Computed values

Crystal & Space group & Case & Theory & Remark & Result & measured \\
\hline
HfS2 & Fd-3m & +2% biaxial strain in the (111) plane, other dimensions held & PBE & - & electron band mass 0.35 m_e & - \\
GaI₃O₉ & P6₃ & - & r²SCAN & without LO-TO splitting & top zone-centre optical mode 833 cm^-1 & - \\
Ba2ZrTiO6 & Pmm2 & -2.25% biaxial strain in the (001) plane, other dimensions held & rigid-ion Morse (force field) & doubtful & strain-induced change in total energy 19.76 meV per atom; avg. in-plane stress (+ = tension) -10.86 GPa & - \\
CuInTe₂ & P4/mmm & - & PBE & - & computed energy band gap 0.00 eV & CuInTe2 (I-42d): band gap = 1.06 eV \\
Cl₆PbRb₂ & Fm-3m & - & HSE06@PBE & - & computed energy band gap 2.37 eV & - \\
AgAlSeTe & Cc & -3.6% equibiaxial strain in (001), other strain components zero & HSE06@PBE & - & computed smallest valence-to-conduction band gap at the same k-point 2.183 eV & - \\
CdHgSe₂Te₂Zn₂ & Cmm2 & - & revPBE+D3(BJ) & - & computed energy band gap 0.23 eV & - \\
BIn₄Sb₅ & Cm & - & PET-OMat-S (machine-learned potential) & - & Hill shear modulus 22.27 GPa; E_Hill 57.04 GPa; Poisson's ratio (Voigt–Reuss–Hill average) 0.281; Vickers hardness (empirical model) 3.363 GPa; speed of sound (longitudinal, polycrystalline) 3.616 km s⁻¹; shear sound speed (polycrystalline) 1.997 km s⁻¹ & - \\
CsRbCrO3 & Cmce & - & r²SCAN & - & largest atomic spin magnetic moment 1.750 μB & - \\
wurtzite InN & P6₃mc & - & LDA & - & lattice parameter a 3.508 Å; c-axis length 5.670 Å; density 7.080 g/cm^3; mean nearest-neighbour (NN) spacing 2.139 Å & a = 3.548 Å (hexagonal, unstrained), density = 6.88 g/cm³ (hexagonal, 298 K) \\
LiNaNb₂O₆ & R3 & under biaxial strain of -1% in the (0001) plane & CHGNet 0.3.0 (machine-learned potential) & - & cell volume per atom 11.9 Å³ per atom & - \\
Ag₂K₂SeTe & P4mm & +2.4% strain applied along the [001] axis & PBEsol & - & strain-induced change in total energy 1.302 meV per atom; uniaxial stress σ (positive in tension) 0.638 GPa & - \\
CdS₂Zn & P-4m2 & - & PBE & - & cell volume per atom 23.0 Å³ per atom & - \\
BiGa₂SbTe₆ & - & 2D sheet, biaxially strained in plane by +6% & HSE06@PBE & doubtful & ionization potential (IP) 5.56 eV & - \\
AgMo & Cmmm & under biaxial strain of -2% in the (100) plane & RPBE & - & N(E) within ~0.2 eV of EF 0.732 states/eV per atom; mean Fermi speed 5.523 10⁵ m/s & - \\
SSeV & - & 2D sheet & MS2 & - & largest atomic spin magnetic moment 1.017 μB & - \\
H₂O₄Se & P2₁2₁2₁ & - & r²SCAN+rVV10 & - & electron band mass 0.61 m_e & - \\
AlB₃N₂P₂ & Pmm2 & - & rev-vdW-DF2 & - & computed smallest valence-to-conduction band gap at the same k-point 1.296 eV & - \\
Cu₂GaO₄Sc & P-3m1 & - & PBE & doubtful & harmonic average of the effective mass of holes over crystal directions 1.143 m_e & - \\
La2WO6 & I-42m & -2% biaxial strain in the (001) plane & PBE & - & cell volume per atom 16.6 Å³ per atom & unstrained La2WO6 (Pmn21): volume = 15.04 Å³/atom (298 K, diffraction) \\
AsBr₂PbSc & P-6m2 & - & HSE06 & - & computed smallest valence-to-conduction band gap at the same k-point 1.704 eV & - \\
CoCu & P-6m2 & +1% uniaxial strain along [11-20] & WC & - & net magnetization 0.77 μ_B/atom & - \\
Fe₅Y & P6/mmm & - & LDA & - & net magnetization 1.40 μ_B/atom & - \\
HfZr2GeS8 & P-4m2 & - & MACE-MPA-0 (machine-learned potential) & - & ΔEf -0.98 eV/atom & - \\
B₈MnW & P2/m & - & PET-OMat-S (machine-learned potential) & - & bulk modulus B 238 GPa & - \\
Hg2SSe & P3m1 & - & Stillinger-Weber (force field) & - & frequency of the lowest Γ-point optical mode (negative values denote imaginary frequencies) 23.61 cm^-1 & - \\
O₂Sb & P4₂/mnm & - & MS2 & doubtful: it includes the strain energy of another functional's geometry & ΔE (vs. C2/c phase) 227.9 meV per atom & - \\
Ge3HfF10 & Pmmm & - & PBE & - & ΔEf -2.40 eV/atom & - \\
PtSi & Pm-3m & - & PBEsol & doubtful: it includes the strain energy of another functional's geometry & ΔE (vs. Pnma phase) 435.4 meV per atom & - \\
AuInAs2 & P4/mmm & - & PBEsol & - & N(E) within ~0.2 eV of EF 0.463 states/eV per atom; mean Fermi speed 8.942 10⁵ m/s & - \\
KNb₂O₆Sc & P4/mmm & - & LDA & doubtful: it includes the strain energy of another functional's geometry & ΔEf -2.90 eV/atom & - \\
LaNbO4 & P-4m2 & - & RPBE & - & cell volume per atom 13.2 Å³ per atom & LaNbO4 (C2/c): volume = 13.95 Å³/atom (diffraction) \\